compound & symmetry & system & functional & result & lab value \\
\hline
tantalum dioxide fluoride & P3$_{1}$21, trigonal & - & HSE06 & calculated bandgap 4.67 eV & TaO2F (Pm-3m): optical gap 4.1 eV (powder, diffuse reflectance) \\
MoNi & Pmma & - & PBEsol & volume 12.7 A^3/atom & - \\
Sc2HfSe6 & P-31m & - & r2SCAN+rVV10 & lowest of the three principal plasma energies 2.92 eV; median-to-maximum ratio of the plasma frequencies along the three principal axes 1; solar-weighted absorptance of a planar surface 61 %; light transmittance τ$_{v}$ of a layer of thickness 200 nm under daylight illumination 6 %; −Re(ε)/Im(ε) at a wavelength of 555 nm 0.00; reflectance (555 nm) 20 % & - \\
MgZn3O4 & R3m & - & r2SCAN & calculated bandgap 1.56 eV & MgZn3O4 (alloy, P63mc): band gap 3.83 eV (film, optical absorption) \\
VS$_{3}$ & P2$_{1}$/m, monoclinic & - & Boltzmann equation in r2SCAN+rVV10 & off-diagonal fraction κ$_{OD}$/κ$_{L}$ at 300 K (BTE, r2SCAN) 1.75 %; average relative linewidth ⟨Γ/ω⟩ at 300 K from the r2SCAN phonon Boltzmann equation 1.95 % & - \\
LiBiO$_{2}$ & Iba2, orthorhombic & - & HSE06 & calculated bandgap 3.49 eV & - \\
La$_{7}$Mo$_{7}$O$_{30}$ & R-3, rhombohedral & - & r2SCAN+DMFT at 600 K with no U on the anions, paramagnetic, at long wavelengths & n(ω→0) from DMFT 2.48 & - \\
SrCa$_{3}$Al$_{6}$O$_{12}$ & R3m, rhombohedral & - & r2SCAN & ρ$_{calc}$ 2.50 g/cm3; decomposition energy ΔE$_{d}$ (compound minus competing phases) 56 meV/atom; cohesion energy 6.06 eV per atom & - \\
SrAcGaTiO$_{6}$ & P4/nmm, tetragonal & (111) facet & r2SCAN & E$_{surf}$ 1.39 J m⁻² & - \\
RuTeSe & Pca2$_{1}$, orthorhombic & - & optB86b-vdW & volume 20.0 A^3/atom & - \\
Ba$_{3}$Bi$_{2}$O$_{6}$ & I4/mmm, tetragonal & - & r2SCAN with the gap of HSE06, with independent particles & imaginary part of the film's refractive index at 248 nm 0.82; film refractive index at 248 nm 2.32 & - \\
HfTiSi & P-62m & - & phonons alone in r2SCAN, at 300 K & mean free path of conduction electrons at 300 K with the r2SCAN meta-GGA 8.8 nm & - \\
Cs$_{2}$MgHg$_{2}$Te$_{4}$ & I222, orthorhombic & - & r2SCAN+rVV10 & net magnetic moment μ 0.00 μB per atom & - \\
LiMg2Si4As7 & P21 & - & LDA & net magnetic moment μ 0.00 μB per atom & - \\
LiLa$_{3}$Ti$_{2}$O$_{9}$ & P2$_{1}$/c, monoclinic & - & HSE06 & E$_{f}$ -3.37 eV per atom & - \\
K$_{4}$PbGe$_{3}$ & P-4b2, tetragonal & - & r2SCAN & calculated bandgap 1.09 eV & - \\